DFT results

Within HSE06 with spin-orbit coupling where it matters, at 300 K, monoclinic Sr$_{2}$SiO$_{4}$ is found to have a conduction-band DOS effective mass from HSE06 of 0.43 m_e.
Within r2SCAN+rVV10, the (061) surface of Ca2Au2Bi [Cmmm] is found to have a specific surface energy of 0.81 J m⁻².
CuCd$_{2}$InSe$_{4}$ [No. 121] was studied in r2SCAN+rVV10, where its area fraction of {001} facets in the Wulff shape equals 2.5 %.
Within the study of a defect (r2SCAN, against HSE06's band edges, with one trapped carrier's self-interaction removed), a mercury-on-aluminum substitution in Al$_{17}$O$_{21}$N$_{3}$ [No. 1] is found to have a mid-gap defect formation energy in the most favourable chemical-potential limit of 4.60 eV.
the CuZn$_{2}$InSe$_{4}$ (001) surface [No. 121] was studied in the study of adsorption in HSE06 (starting from r2SCAN's structures), where its energy of adsorption of CO from the Heyd–Scuseria–Ernzerhof (HSE06) functional equals -0.08 eV.
Pt$_{3}$V(SO$_{4}$)$_{4}$ [No. 2] was studied in r2SCAN (remark: the magnetic order is undecided), where its magnetization M equals 0.12 μ_B/atom.
KCu$_{2}$S$_{3}$ [No. 63] was studied in HSEsol, where its magnetization M equals 0.00 μ_B/atom.
Within r2SCAN, n = 2 Ruddlesden–Popper Sr$_{3}$Ti$_{2}$O$_{7}$ is found to have a volume of 12.9 Å^3/atom. Measurements on Sr3Ti2O7 (I4/mmm) find a volume of 12.92 Å³/atom (diffraction).
Within HSE06, Zr$_{2}$N$_{2}$S [No. 194] is found to have a calculated minimum direct band gap of 2.63 eV.
Cu2CdSiTe2S2 [C2] was studied in r2SCAN, where its volume equals 23.2 Å^3/atom.
AcAu$_{4}$Zn$_{6}$ [No. 187] was studied in RPBE (remark: −2.58 eV on another face), where its RPBE adsorption energy of Cl equals -1.67 eV.
Within r2SCAN, Ca$_{2}$SnGe$_{2}$ [No. 127] (face: (1 1 0), rich: Ca) is found to have a surface energy of the most stable (110) termination in the Ca-rich limit of 0.53 J m⁻².